Computed values

| Compound | Symmetry | Case | Method | Remark | Result | experiment |
|---|---|---|---|---|---|---|
| VSSe | P3m1 | 2D sheet, 1L nanosheet | PBE+D3(BJ) | doubtful | density of states within about 0.2 eV of the Fermi level 0.887 states/eV per atom | - |
| RuPdSi4 | R-3m | - | PET-OMat-S (machine-learned potential) | - | lowest optical phonon at the zone centre (negative if imaginary) 59.44 cm⁻¹ | - |
| Ag16Br4SI11 | P3m1 | - | PBEsol | - | lattice constant a 8.910 Å; lattice constant c 14.63 Å | - |
| zinc-blende GaP(110) surface | F-43m | 15.4 Å thick film | r²SCAN | - | electron affinity 4.16 eV | electron affinity = 3.74 eV ((110) face, photoemission ionisation energy less the band gap) |
| intermetallic Fe2CoNi | P4/mmm | - | AM05 | doubtful: the cell's symmetry or starting geometry may have kept it from a lower structure | density of states within about 0.2 eV of the Fermi level 1.182 states/eV per atom; spin polarisation near the Fermi level -74.52 %; largest spin moment on one atom 2.705 μB | - |
| MgTaN2 (magnesium tantalum nitride) | P4/mmm | (110) facet, 4.4 Å thick film | r²SCAN | - | mean distance to the nearest neighbour 2.098 Å; distance between the film's outermost nuclei 2.334 Å; shortest distance between two atoms 2.062 Å | - |
| BN | Cmc21 | neutral B-on-N antisite, under -3% of biaxial strain in the (10-10) plane, 32-atom cell | SCAN | - | calculated widest gap near the Fermi level 3.210 eV; calculated gap between filled and empty levels 0.876 eV | undoped BN (h-BN, P63/mmc): band gap = 6.1 eV |
| alpha-CaF2(111) surface | - | 9.2 Å thick film | HSE06@PBE | - | electron affinity 0.99 eV | - |
| Cd5HgS6 (cadmium mercury sulfide) | Cm | neutral V_S (site 3 of 6), 24 atoms per supercell | PBEsol | - | mean outward shift of the defect site's first shell of neighbours -0.230 Å; largest shift of a host atom 0.685 Å | - |
| intermetallic Fe2CoPd | P4/mmm | - | PBE | - | lattice constant a 2.747 Å; lattice constant c 6.744 Å | - |
| GaAlN2 (gallium aluminum nitride) | R3m | (11-20) facet, 4.7 Å thick film | LDA | doubtful: it includes the strain energy of another functional's geometry | surface energy 2.42 J/m2 | - |
| Ca3Ga8 | Immm | - | r²SCAN | - | density of states within about 0.4 eV of the Fermi level 0.311 states/eV per atom | - |
| NaLiAl2O4 (sodium lithium aluminum oxide) | Pc | Zn_Li, substitution level 1/4 | PBE | - | lattice constant a 5.139 Å; lattice constant b 6.900 Å; lattice constant c 5.457 Å; mean distance from the doped site to its 3 nearest neighbours 2.212 Å; change in volume per atom 2.318 % | - |
| MoSTe | - | P_S in a sheet, P doping level: 14.3% | PBEsol | - | height between the outermost atoms 3.362 Å; mean distance from the doped site to its 3 nearest neighbours 2.398 Å; change in area per atom 1.018 % | - |
| NbVC (niobium vanadium carbide) | P3m1 | - | LDA | doubtful: the average over energy may be far from the value at the Fermi level itself, and can even change the other way | density of states within about 0.4 eV of the Fermi level 0.643 states/eV per atom | - |
| intermetallic TiRh(11-20) surface | P-6m2 | 8.6 Å thick film | PBEsol | - | density of states within about 0.2 eV of the Fermi level 1.416 states/eV per atom | - |
| SnSi2Ge3(010) surface | Imm2 | H-terminated 6.1 Å slab | PBE | - | surface energy relative to the bulk and H2 molecules 0.234 J/m² | - |
| Sr2CaGa3Ge3H3 | R3 | - | PW91 | - | volume 19.2 Å³/atom | - |
| rhombohedral In2O3 | - | Cd_In, substitution level 1/12 | PBEsol | - | lattice constant a 5.528 Å; lattice constant c 14.59 Å; mean distance from the doped site to its 6 nearest neighbours 2.271 Å; change in volume per atom 0.668 % | - |
| Na5LiCl4Br2 | C2 | - | WC | - | calculated band gap 4.51 eV | - |
| Sc2In4O9 (scandium indium oxide) | Cm | - | SevenNet-0 (machine-learned potential) | - | volume 12.4 Å³/atom | - |
| Janus SnSSe | - | 2D sheet, 4-layer | HSE06@PBE | - | calculated smallest direct gap 1.491 eV | - |
| PbSnS2 | Amm2 | (010) surface, 4.1 Å film | r²SCAN | - | mean distance to the nearest neighbour 2.619 Å; distance between the film's outermost nuclei 3.501 Å; shortest distance between two atoms 2.550 Å | - |
| HfNbCN | R3m | - | PBE | - | energy of formation -1.11 eV/atom | - |
| Pd2GeSi | P21/m | - | MACE-MPA-0 (machine-learned potential) | without LO-TO splitting | top optical phonon 300 cm-1 | - |
| Si2CGe | R3m | neutral C_Ge, 28-atom supercell, elemental reference states | MACE-MPA-0 (machine-learned potential) | - | defect formation energy 3.52 eV | - |
| Ga2AlPAs2 | C2 | - | MACE-MPA-0 (machine-learned potential) | - | volume 22.6 Å³/atom | - |
| HfTiAs2Br2 | Pm | 2D sheet, 1L nanosheet | MACE-MPA-0+D3(BJ) (machine-learned potential) | - | cleavage energy 0.53 J/m2 | - |
| chalcopyrite CuInSe2 | I-42d | Ti substituting for In, 25% Ti | PBE | - | net spin moment of the cell 0.958 μB; largest spin moment on one atom 0.767 μB | - |
| ZnSe (zinc selenide) | - | film, in (11-20) orientation,, approximately 8 Å thick | LDA | - | calculated band gap 2.18 eV | - |
| InAlGa2P4 | Cm | (010) surface, 5.9 Å film | PBE | - | mean distance to the nearest neighbour 2.377 Å; distance between the film's outermost nuclei 4.526 Å; shortest distance between two atoms 2.322 Å | - |
| Cd4SeS3 | P-43m | - | WC | - | calculated band gap 0.70 eV | - |